DFT results

| Compound | Space group | Case | measured | Theory | Volume per atom [Å3/atom] |
|---|---|---|---|---|---|
| Zr2SrBaO6 | P4/mmm, no. 123 | - | - | PET-OMat-S (machine-learned potential) | 14.9 |
| AlB3N4 | Imm2, no. 44 | at a pressure of 4 GPa | - | PET-OMat-S+D3(BJ) (machine-learned potential) | 9.4 |
| hP12-WB2 | - | -2.4% equibiaxial strain in (10-10) | unstrained WB2 (P63/mmc): volume = 8.91 Å³/atom (diffraction) | PBE | 8.9 |
| TaNb3C4 | C2/m | at 1.5 GPa | - | PBE | 11.3 |
| TiTa | P3m1 | at 3 GPa | - | PBEsol | 17.1 |
| CrCu2F5 | C2/c, no. 15 | - | - | PBE+U | 12.5 |
| ZnCdS2 | P3m1, no. 156 | uniaxial strain ε = -1% along [0001] | - | AM05 | 22.4 |
| CuNiCo | Imm2, no. 44 | +3% equibiaxial strain in (100) | - | EAM (force field) | 11.7 |
| LiInSe | C2/m, no. 12 | at a pressure of 4 GPa | - | r²SCAN | 24.0 |
| CoB | Pnma, no. 62 | at a pressure of 10 GPa | CoB (Pnma) at ambient pressure: volume = 7.86 Å³/atom (diffraction) | r²SCAN | 7.4 |
| HgPb5S3Te3 | P3m1, no. 156 | - | - | PBE | 38.9 |
| MnP-type PtGe | Pnma, no. 62 | - | volume = 16.14 Å³/atom (diffraction) | PBE | 17.0 |
| Al4PSbAs2 | I-4, no. 82 | +0.8% equibiaxial strain in (110) | - | PBEsol | 24.0 |
| IrTi3Si4 | Pm, no. 6 | uniaxial strain ε = -3% along [001] | - | PET-OMat-S (machine-learned potential) | 14.4 |
| Cu2Ta2P3Cl3 | Amm2 | - | - | PBE | 18.2 |
| KCdI3 | Pm-3m | - | - | PBEsol | 40.4 |